Computed values

Formula & Space group & System & Method & Cell volume per atom [Å³ per atom] & observed \\
\hline
CuPS$_{3}$ & P4$_{2}$/mnm, No. 136 & pressure: 4 GPa & DFT (LDA) & 17.6 & - \\
Zr$_{3}$S$_{5}$Te & P3m1, No. 156 & - & rVV10 & 24.4 & - \\
WHf$_{4}$ & I4/m, No. 87 & - & DFT-r2SCAN & 20.9 & - \\
Sc$_{3}$GeSe$_{2}$ & Immm, No. 71 & ε_[100] = -1.5%, uniaxial & DFT (LDA) & 19.2 & - \\
In5AlN6 & P3m1 & - & DFT-PBEsol & 14.6 & - \\
SnCsH & P2$_{1}$/m, No. 11 & - & vdW-DF-C09 & 31.7 & - \\
AgHg2InSe2S2 & Fmm2 & - & BEEF-vdW & 28.8 & - \\
Zn$_{2}$Cd$_{3}$Te$_{5}$ & R3m, No. 160 & ε_[11-20] = +1.5%, uniaxial & Stillinger-Weber (force field) & 31.8 & - \\
Zr$_{2}$Ge & P4/nmm, No. 129 & - & DFT-r2SCAN & 20.2 & - \\
La$_{2}$O$_{3}$ & R-3c, No. 167 & - & PET-MAD-S 1.6 (machine-learned potential) & 17.5 & La2O3 (Ia-3): volume = 18.62 Å³/atom (diffraction) \\
In2Al2N3Sb & Pm & - & PET-OMat-S (machine-learned potential) & 17.0 & - \\
S & Cmcm & - & optB86b-vdW & 23.6 & S (Fddd): volume = 25.78 Å³/atom (diffraction) \\
CuTa$_{2}$Hf & P4/mmm, No. 123 & - & PET-OMat-S (machine-learned potential) & 17.7 & - \\
SnMgNa$_{2}$Br$_{6}$ & R3, No. 146 & - & r2SCAN+SOC & 29.8 & - \\
PtNiCoFe & Pmmm, No. 47 & - & EAM (force field) & 11.7 & - \\
GeO$_{2}$ & I-4m2, No. 119 & - & MACE-MPA-0+D3(BJ) (machine-learned potential) & 17.1 & GeO2 (P42/mnm): volume = 9.26 Å³/atom (diffraction) \\